Highest zone-center phonon (calculated without LO-TO splitting), by material and method

NO2 (Im-3). Calculations give 1783 cm⁻¹ with PET-MAD-S 1.6+D3(BJ) (machine-learned potential), 1811 cm⁻¹ with DFT-LDA and 1935 cm⁻¹ with HSE06+D3. Measurements give 1724 cm⁻¹ (Raman).

K2ReF6 (P-3m1). Calculations give 617 cm⁻¹ with r2SCAN meta-GGA. Measurements give 624 cm⁻¹ (295 K, Raman spectroscopy).

hexagonal La(OH)3. Calculations give 3867 cm⁻¹ with HSE06 hybrid DFT and 3795 cm⁻¹ with r2SCAN meta-GGA. Measurements give 3616 cm⁻¹ (hexagonal, powder, FT-IR).

CrVO4-type TiPO4 (Cmcm). Calculations give 1136 cm⁻¹ with r2SCAN+U. Measurements give 1138 cm⁻¹ (single crystal, 295 K, Raman scattering).

perovskite YMnO3. Calculations give 626 cm⁻¹ with r2SCAN+U and 650 cm⁻¹ with r2SCAN meta-GGA. Measurements give 617.3 cm⁻¹ (powder, polarized micro-Raman at room temperature).

Ca3(PO4)2 (R-3m). Calculations give 1096 cm⁻¹ with r2SCAN meta-GGA. Experiment gives 1095 cm⁻¹ (powder, Raman).

K2PtCl4 (P4/mmm). Calculations give 333.9 cm⁻¹ with PET-OMAD-S (machine-learned potential), 328.8 cm⁻¹ with r2SCAN meta-GGA, 334.8 cm⁻¹ with DFT (PBEsol), 330 cm⁻¹ with r2SCAN+rVV10 and 317.2 cm⁻¹ with DFT (PBE). In the lab it is 333 cm⁻¹ (vibrational spectroscopy).

BaSnGe3O9 (P-6c2). Calculations give 916 cm⁻¹ with r2SCAN meta-GGA and 935 cm⁻¹ with r2SCANh. Measurements give 904 cm⁻¹ (powder, Raman).

chalcopyrite LiGaTe2. Calculations give 320.6 cm⁻¹ with DFT (PBEsol), 343.8 cm⁻¹ with DFT-LDA, 364 cm⁻¹ with HSE06+D3, 324 cm⁻¹ with r2SCAN+rVV10 and 304.2 cm⁻¹ with DFT (PBE). Experiment gives 340 cm⁻¹ (Raman and infrared spectra).

PdRhO2 delafossite. Calculations give 674 cm⁻¹ with DFT (PBEsol), 674.8 cm⁻¹ with AM05, 640.7 cm⁻¹ with PET-OMat-S (machine-learned potential), 710.4 cm⁻¹ with HSE06 hybrid DFT and 676.2 cm⁻¹ with r2SCAN meta-GGA. Experiment gives 664 cm⁻¹ (delafossite, A1g, highest of Raman-active modes only, Raman scattering).

spinel CdFe2O4 (Fd-3m). Calculations give 664 cm⁻¹ with r2SCAN+U. Measurements give 644 cm⁻¹ (powder, Raman).

monazite LaPO4. Calculations give 1104 cm⁻¹ with HSE06 hybrid DFT and 1085 cm⁻¹ with r2SCAN meta-GGA. In the lab it is 1092 cm⁻¹ (powder, 295 K, infrared absorption).

CsPbCO3F (P-6m2). Calculations give 1449 cm⁻¹ with DFT-LDA, 1425 cm⁻¹ with r2SCAN meta-GGA, 1493 cm⁻¹ with PBEsol0, 1407 cm⁻¹ with PBEsol+SOC and 1411 cm⁻¹ with DFT (PBEsol). Measurements give 1407 cm⁻¹ (vibrational spectroscopy).

pyrochlore Gd2Sn2O7. Calculations give 733 cm⁻¹ with r2SCAN meta-GGA and 707 cm⁻¹ with DFT (PBEsol). Measurements give 741 cm⁻¹ (Raman).

CaFe2O4 (Pnma). Calculations give 646 cm⁻¹ with r2SCAN+U. Measurements give 661 cm⁻¹ (single crystal, 20 K, polarized Raman scattering) and 654 cm⁻¹ (single crystal, 300 K, polarized Raman scattering).

tetragonal CsO2 (I4/mmm). Calculations give 1204 cm⁻¹ with DFT-LDA, 1109 cm⁻¹ with SevenNet-l3i5 (machine-learned potential), 1192 cm⁻¹ with r2SCAN meta-GGA, 1187 cm⁻¹ with PET-OMAD-S (machine-learned potential) and 1189 cm⁻¹ with DFT (PBEsol). Measurements give 1137 cm⁻¹ (300 K, Raman).